DFT results

LDA run on 21R-SiC, +1% equibiaxial strain in (11-20) finished: strain perpendicular to the (11-20) plane = -0.326 %
PET-OMAD-S (machine-learned potential) run on TaNbW2 (#216) (remark: without LO-TO splitting) finished: highest phonon wavenumber at q = 0 (without LO–TO splitting) = 228 cm^-1
MACE-MPA-0 (machine-learned potential) run on Ga2AlP2N (#156) finished: incompressibility = 99 GPa
RPBE run on CoGe (Pnma) finished: V/N = 13.6 Å³/atom
PET-OMat-S (machine-learned potential) run on BiSb5Te9, sheet, +0.5% uniaxial strain along a shortest lattice vector finished: strain energy = 0.159 meV atom⁻¹, uniaxial stress as force per unit width (positive for tension) = 0.256 N/m
PBEsol+D3(BJ)-ATM run on CaMg2Sb2 (P-3m1) finished: single-crystal elastic constant C13 = 26.16 GPa, single-crystal elastic constant C33 = 74.66 GPa, single-crystal elastic constant C44 = 34.11 GPa, ν_VRH = 0.236, polycrystalline P-wave velocity = 4.578 km s⁻¹, aggregate shear-wave velocity VS = 2.692 km s⁻¹ [measured: longitudinal speed of sound = 4.33 km/s (polycrystal), transverse speed of sound = 2.716 km/s (polycrystal)]
PBE run on RuIrSi4 (#123) finished: unit-cell edge length a = 3.899 Å, lattice constant c = 6.085 Å, density = 7.282 g/cm^3, mean distance to the closest neighbouring atom = 2.467 Å, d_min(Ru–first shell) = 2.464 Å, maximum first-shell bond length around ruthenium = 2.464 Å
rev-vdW-DF2 run on SnGeO2 (#129), -3% equibiaxial strain in (001) finished: V/N = 15.4 Å³/atom
PBEsol run on SnSi2 (#74), cell parameters taken from GeSi2 finished: electronic density of states near the Fermi level (within about 0.2 eV) = 0.136 states/eV per atom
SevenNet-l3i5 (machine-learned potential) run on ZnAl6SnN8 (Pm) finished: ΔHf = -1.05 eV per atom
optB86b-vdW run on TaCoCuAl (#25) finished: electronic density of states near the Fermi level (within about 0.2 eV) = 0.669 states/eV per atom, avg. Fermi velocity vF = 3.301 10⁵ m/s
vdW-DF-cx run on Ag3SBr (#146) finished: electron effective mass m* = 0.20 mₑ
r2SCAN run on SiGe3 (#156) finished: ΔHf = 0.03 eV per atom
PET-OMat-S (machine-learned potential) run on HfAl (#123) finished: Hill-averaged shear modulus GH = 52.44 GPa, Young's modulus (Voigt–Reuss–Hill average) = 134.8 GPa, single-crystal elastic constant C11 = 178.0 GPa, single-crystal elastic constant C12 = 62.99 GPa, single-crystal elastic constant C13 = 74.04 GPa, single-crystal elastic constant C33 = 163.2 GPa
PET-MAD-S 1.6 (machine-learned potential) run on WRu (P4/mmm) finished: ΔHf = 0.05 eV per atom
PBE run on LiScBi2O7 (#5) finished: electron effective mass m* = 0.50 mₑ
MACE-MPA-0 (machine-learned potential) run on ZrTiN2 (#123), +1.5% equibiaxial strain in (100) finished: V/N = 11.3 Å³/atom
PET-OMat-S (machine-learned potential) run on In2AlSb3 (#119), (001) biaxial strain, ε∥ = +1%, ε⊥ = 0 finished: strain energy = 1.842 meV atom⁻¹, average in-plane stress (tensile positive) = 0.850 GPa
PBEsol run on MnSnO3 (#161) (remark: not the ground state) finished: largest on-site spin moment = 4.405 μB
PBEsol run on AlB2-type LuB2 (P6/mmm) finished: min. optical phonon freq. at Γ (imag. as negative) = 363.1 cm^-1
PET-OMat-S (machine-learned potential) run on RbMnTe2 (#119), +1.5% equibiaxial strain in (001) finished: strain energy = 0.916 meV atom⁻¹, average in-plane stress (tensile positive) = 0.261 GPa
PBEsol run on GaBP2 (#156), -0.8% equibiaxial strain in (0001) (remark: without LO-TO splitting) finished: highest phonon wavenumber at q = 0 (without LO–TO splitting) = 710 cm^-1
PBEsol run on Mn2HgSi (#123) finished: electronic density of states near the Fermi level (within about 0.2 eV) = 0.696 states/eV per atom, avg. Fermi velocity vF = 3.196 10⁵ m/s, spin polarization near the Fermi level = -45.48 %, largest on-site spin moment = 2.393 μB
PBE run on CsCl-type MnHg (#221) (remark: not the ground state) finished: ΔHf = 0.33 eV per atom [measured: formation enthalpy = -1 kcal/mol]